compound & space group & system & method & result & lab value \\
\hline
AgCrS2 & R3m & - & DFT-HSE06 & calculated energy band gap 2.04 eV & - \\
Cu2CdGeTe3Se & Cm & - & DFT-r2SCAN & calculated energy band gap 0.11 eV & - \\
bismuth oxysulfide (Bi$_{2}$O$_{2}$S) & Pnnm & (010) slab & r²SCAN+rVV10 & ionisation energy 5.70 eV & - \\
ZrAl$_{2}$Ge (zirconium aluminum germanide) & I4/mmm & - & DFT-r2SCAN & E$_{form}$ -0.47 eV/atom & - \\
Gd$_{2}$Ni$_{2}$Al intermetallic & Immm & (001) slab & DFT-r2SCAN & γ$_{surf}$ 1.16 J m-2 & - \\
BaMn$_{2}$Ge$_{2}$ (barium manganese germanide) & I4/mmm & - & DFT-r2SCAN & maximum local magnetic moment 3.92 μB; μ_0M_s 0.00 T; magnitude of the spin polarization at the Fermi level 0.00 %; energy by which FM order is favored over the best competing order -92 meV per magnetic atom & ordered moment = 3.66 μB (for Mn, 2 K, neutron powder diffraction) \\
NaYPO$_{4}$F & C2/m & - & DFT-r2SCAN & total magnetic moment per atom 0.00 μB/atom & - \\
SrCo$_{4}$O$_{8}$ (strontium cobalt oxide) & C2/m & - & r²SCAN+U & cell volume per atom 12.3 A^3/atom & - \\